Simulation summary

Measurements on Ti2S (Pnnm) find a volume of 14.72 Å³/atom (diffraction). According to DFT-PBEsol, Ti2S (P63/mmc, no. 194) has an atomic volume of 16 Å³/atom.
According to optPBE-vdW, Ba4Po3Te (Pm-3m) has an orientationally averaged effective hole mass (harmonic average) of 0.340 m_0, a Voigt–Reuss–Hill shear modulus of 15.82 GPa, a Hill Young's modulus EH of 39.81 GPa, a highest Gamma-point phonon wavenumber of the calculated cell of 90.65 cm⁻¹, a ΔH_mix relative to BaPo (Fm-3m) and BaTe (Fm-3m) of 2.597 meV/atom and an isotropic Poisson ratio (VRH) of 0.258.
According to DFT-PBEsol, InGa4As2Sb3 (Imm2, no. 44) (under biaxial strain of +2% in the (001) plane, other dimensions fixed) has a lowest optical phonon frequency at Γ (imaginary shown as negative) of 42.54 cm⁻¹.
According to vdW-DF-cx, CsCdTlF4 (I4mm, no. 107) has a heat of formation of -2.4 eV per atom.